First-principles data

[DFT-PBEsol] Ti2NbFe2Pd (I4/mmm): E_form = -0.38 eV per atom
[DFT-PBEsol] Hg2Cd2S3Se (Pmm2): mean atomic volume = 25.8 A^3/atom
[MS1] AuAl (Pm-3m), on the lattice of PdAl: N(E) within ~0.2 eV of E_F = 0.263 states/eV per atom, average Fermi velocity = 11.45 10⁵ m/s
[PET-OMat-S (machine-learned potential)] Al2Se2Te (I41md): mean atomic volume = 29.8 A^3/atom
[DFT-HSE06] Ge2Si7C (R3m): calculated band-gap energy = 0.00 eV
[PET-OMat-S (machine-learned potential)] Ca2SF2 (P-3m1): lowest optical phonon frequency at Γ (imaginary shown as negative) = 147.4 cm⁻¹
[DFT-HSE06] lanthanum aluminum boride LaAl2B2 (P-3m1), on the lattice of LaAl2C2: N(E) within ~0.2 eV of E_F = 0.321 states/eV per atom
[DFT-PBEsol] Ga3InP3As (Amm2), +1% uniaxial strain along [001]: mean atomic volume = 22.1 A^3/atom
[PET-OMAD-S (machine-learned potential)] Al2GaB2P5 (Cm) (remark: without LO-TO splitting): ω_max(Γ) = 685 cm⁻¹
[DFT-r2SCAN] Cs2SeF2BrCl3 (Fmm2) (remark: doubtful): hole conductivity effective mass (directional harmonic mean) = 1.941 m_e
[SevenNet-l3i5 (machine-learned potential)] SnZrVWS8 (P-1): lowest optical phonon frequency at Γ (imaginary shown as negative) = -141.9 cm⁻¹
[PET-OMAD-S (machine-learned potential)] V-Pt-Zn compound V2Pt3Zn (P4/mmm): mean atomic volume = 13.8 A^3/atom
[DFT-HSE06] lanthanum titanium aluminum carbide La3Ti3Al2C2 (Fmmm) (remark: doubtful: the cell and its end members may not have kept one structure): mixing enthalpy with respect to Pm-3m Ti3AlC and Pm-3m La3AlC = 276.7 meV per atom
[DFT-HSE06] strontium phosphide Sr3P2 (C2/m): calculated density = 3.310 g/cm^3, mean distance to the closest neighbouring atom = 2.994 angstrom, unit cell dimension a = 18.27 angstrom, unit-cell edge length b = 4.712 angstrom, length of lattice vector c = 11.49 angstrom, angle β between the conventional lattice vectors a and c = 98.76 °; vs expt.: Sr3P2 (phase not stated): density = 2.68 g/cm³
[CAM-B3LYP] RbNaMg2P2 (P4mm), on the lattice of KNaMg2P2: calculated smallest direct gap = 4.955 eV
[DFT-PBEsol] ZnCd2SeTe2 (Cmc2_1): Debye characteristic temperature from elastic data = 184.5 K
[r²SCAN+rVV10+SOC] BiPb2Ba4AsSb2 (Pm) (remark: doubtful: it includes the strain energy of another functional's geometry): E_form = -0.90 eV per atom
[DFT-r2SCAN] niobium vanadium carbide NbV2C (Cmcm): N(E) within ~0.2 eV of E_F = 0.452 states/eV per atom
[DFT-r2SCAN] HfInSn (Cmcm): N(E) within ~0.2 eV of E_F = 0.454 states/eV per atom
[HSEsol] Heusler FeCo2Si, -2.4% uniaxial strain along [001]: calculated band-gap energy = 0.00 eV
[DFT-r2SCAN] niobium chromium carbide NbCr2C2 (R-3m), +0.75% uniaxial strain along [1-100]: lowest optical phonon frequency at Γ (imaginary shown as negative) = 133.9 cm⁻¹
[DFT-PBEsol] HgPbSrO2ICl (Cm) (remark: doubtful): hole conductivity effective mass (directional harmonic mean) = 0.883 m_e
[DFT-r2SCAN] beta-BeO, +0.5% uniaxial strain along [001]: mean atomic volume = 7.2 A^3/atom; vs expt.: unstrained BeO (P42/mnm): volume = 6.97 Å³/atom (diffraction)
[DFT-HSE06] cerium gallium nitride Ce3GaN (Pm-3m) (remark: doubtful): E_form = -1.37 eV per atom
[DFT (LDA)] CdSbP (C2), +1% uniaxial strain along [100]: elastic strain energy = 0.446 meV per atom, uniaxial normal stress (compression negative) = 0.555 GPa
[DFT-HSE06] Hf-Rh-Ga compound Hf4RhGa (P4/mmm): calculated band-gap energy = 0.00 eV
[PET-OMAD-S (machine-learned potential)] La-Au-Cu compound La3AuCu2 (P4/mmm): elastic stiffness c44 = 16.95 GPa, Hill-averaged Poisson ratio = 0.404, speed of sound (longitudinal, polycrystalline) = 3.105 km s⁻¹, S-wave velocity of the polycrystalline material = 1.244 km s⁻¹, Debye characteristic temperature from elastic data = 145.6 K
[r²SCAN+D3(BJ)] ZrHfS2Se2 (Cm), +2% uniaxial strain along [010]: calculated smallest direct gap = 1.025 eV
[MACE-MPA-0 (machine-learned potential)] NaLiBe2As2 (P-3m1) (remark: without LO-TO splitting): ω_max(Γ) = 543 cm⁻¹
[M05] Hg2AsI2 (P-1): calculated band-gap energy = 3.24 eV
[rSCAN] Sn3Sc3Sr2BaH3 (R32): N(E) within ~0.4 eV of E_F = 0.395 states/eV per atom
[DFT-PBEsol] magnesium phosphide MgP2 (Pna2_1): mean atomic volume = 22.9 A^3/atom